Calculations on TiNiLa₂O₆ in Fm-3m, cubic with MACE-MPA-0 (machine-learned potential) (remark: not the ground state) yield a volume of 12 Å³ per atom.
With rSCAN, we obtain for PdNiSi2 in P21/m (+1.5% biaxial strain in the (001) plane) a density of states within about 0.2 eV of the Fermi level of 0.275 states/eV per atom.
Calculations on alpha-Zr with CHGNet 0.3.0 (machine-learned potential) (remark: without LO-TO splitting) yield a highest zone-center phonon frequency of 117 cm⁻¹.
Calculations on β-Ga₂O₃ in C2/m, monoclinic (+3% [010] uniaxial strain) with DFT-PBEsol yield a calculated smallest direct gap of 1.815 eV. In the lab, unstrained Ga2O3 (β, C2/m) shows a smallest direct gap of 4.9 eV (ARPES).
With DFT-r2SCAN, we obtain for Sn₂Ni₃Mn₃ in Pm, monoclinic (+2.4% [100] uniaxial strain) a density of states within about 0.2 eV of the Fermi level of 0.506 states/eV per atom, a spin polarisation near the Fermi level of -9.30 % and a largest spin moment on one atom of 3.783 μB.
With MACE-MPA-0+D3(BJ) (machine-learned potential), we obtain for GaInSSe in R3m, rhombohedral (-3% [11-20] uniaxial strain) an energy relative to the unstrained cell of 5.575 meV/atom and a uniaxial stress, positive in tension of -2.311 GPa.
With DFT-PBE, we obtain for Pt₄GeSi₃ in Pm, monoclinic a volume of 16 Å³ per atom.
Calculations on PtMoTe₄ in P-3m1, trigonal with DFT-PBEsol yield a density of 8.989 g/cm³, a mean distance to the nearest neighbour of 2.705 Å, a lattice constant a of 3.854 Å, a lattice constant c of 11.51 Å and a mean distance from the Mo site to its 6 nearest neighbours of 2.758 Å.
Calculations on MoCl6 in Im-3m with rev-vdW-DF2 (remark: doubtful) yield a hole mass (harmonic mean over directions) of 3.180 m_e.
Calculations on CsAsF₆ in R-3, rhombohedral with DFT-PBE yield a mean electron effective mass of 0.86 electron masses.
Calculations on In4GaSb5 in R3m (+1% uniaxial strain along [11-20]) with DFT-PBE (remark: doubtful: the k-mesh, or the interpolation on it, may be too coarse) yield a density of states within about 0.2 eV of the Fermi level of 0.031 states/eV per atom.
With GW (G0W0@PBEsol), we obtain for TiZrSrBaO₆ in Pmm2, orthorhombic (+1.5% [001] uniaxial strain) a calculated band gap of 4.2 eV.
With DFT-PBE, we obtain for w-BN (uniaxial ε_[0001] = +2%, ε⊥ = 0) a calculated band gap of 5.2 eV. Experiment gives unstrained BN (hexagonal, P63/mmc) a band gap of 5.95 eV (single crystal, direct, estimated from experiment).
With PET-OMat-S (machine-learned potential), we obtain for Al₂Sc₅N₇ in C2/m, monoclinic (-1.5% equibiaxial strain in (001)) a volume of 11 Å³ per atom.
With DFT-PBEsol, we obtain for Ge₂BiSb₃Te₈ in Cm, monoclinic a shortest distance from Ge to its first shell of neighbours of 2.725 Å and a longest distance from Ge to its first shell of neighbours of 3.361 Å.
With GW (G0W0@PBE), we obtain for CsAu3AsCl in P3m1 a calculated smallest direct gap of 1.202 eV.
Calculations on Sn₂Fe₃La in P6/mmm, hexagonal with DFT-r2SCAN yield a density of states within about 0.2 eV of the Fermi level of 0.680 states/eV per atom, a spin polarisation near the Fermi level of -3.86 % and a largest spin moment on one atom of 2.776 μB.
Calculations on SnZn₃Te₄ in P4/mmm, tetragonal with DFT-PBE yield a density of states within about 0.2 eV of the Fermi level of 0.329 states/eV per atom.
Calculations on TiTaV₂C₄ in P2/c, monoclinic (-0.75% equibiaxial strain in (100)) with DFT-PBE yield a density of states within about 0.4 eV of the Fermi level of 0.416 states/eV per atom, an energy relative to the unstrained cell of 2.129 meV/atom and a mean in-plane stress, positive in tension of -4.677 GPa.
Calculations on Ru in Fm-3m, cubic with vdW-DF2 yield a density of states within about 0.2 eV of the Fermi level of 1.282 states/eV per atom, a mean Fermi velocity of 6.150 10⁵ m/s, a shear modulus (Hill average) of 148.1 GPa, a Young's modulus (Hill average) of 369.7 GPa, an elastic constant C11 of 377.9 GPa and an elastic constant C12 of 178.1 GPa. In experiments on Ru (P63/mmc), the Young's modulus is 411.88 GPa. In experiments on Ru (hcp, P63/mmc), the shear modulus is 173 GPa.
Calculations on an ultrathin sheet of MoPtSeTe₃ with DFT-PBEsol yield a calculated band gap of 0.0 eV.
Calculations on Ga₂InAlO₆ in P-3m1, trigonal (-1% equibiaxial strain in (0001)) with GLLB-SC (remark: doubtful) yield a hole mass (harmonic mean over directions) of 1.972 m_e.
Calculations on GaSc₂N₃ in P-3m1, trigonal (-0.8% [11-20] uniaxial strain) with DFT-PBEsol yield a volume of 11 Å³ per atom.
Calculations on an ultrathin sheet of CdF₂ (uniaxial strain εxx = +1.6%, x ∥ shortest lattice vector) with DFT-r2SCAN yield a calculated smallest direct gap of 4.550 eV.
With DFT-r2SCAN, we obtain for Sn3SiO8 in C2/m a calculated smallest direct gap of 2.076 eV.
With PW91, we obtain for Cu₄PtPdCo₂ in P4mm, tetragonal (+1.5% equibiaxial strain in (001)) a calculated band gap of 0.0 eV.
Calculations on Pb2BiTaO6 in Amm2 (-2.25% biaxial strain in the (001) plane) with DFT-PBEsol yield a lattice constant a of 7.885 Å, a lattice constant b of 6.184 Å, a lattice constant c of 6.801 Å, a density of 9.016 g/cm³, a mean distance to the nearest neighbour of 2.059 Å and a shortest distance from Ta to its first shell of neighbours of 1.846 Å.
With DFT-PBE, we obtain for rock-salt RbBr in Fm-3m, cubic (+3% equibiaxial strain in (110)) (remark: without LO-TO splitting) a highest zone-center phonon frequency of 76 cm⁻¹. When RbBr (Fm-3m) is measured, the highest zone-centre phonon is 88 cm⁻¹ (film, far-infrared transmission).
Calculations on cubic TiLaO₃ with DFT-PBEsol yield a formation energy of -3.3 eV per atom.
With DFT-PBE, we obtain for Zn₆S₃SeTe₂ in P3m1, trigonal (-1.6% equibiaxial strain in (0001)) a mean electron effective mass of 0.14 electron masses.
With DFT-PBEsol, we obtain for AlYS₃ in R-3c, rhombohedral (at p = 2.5 GPa) a calculated band gap of 1.3 eV.
With RPBE, we obtain for an ultrathin sheet of AlAuSe₂ (+1.5% in-plane biaxial strain) an energy relative to the unstrained cell of 2.628 meV/atom and a mean in-plane stress, positive in tension of 0.629 N/m.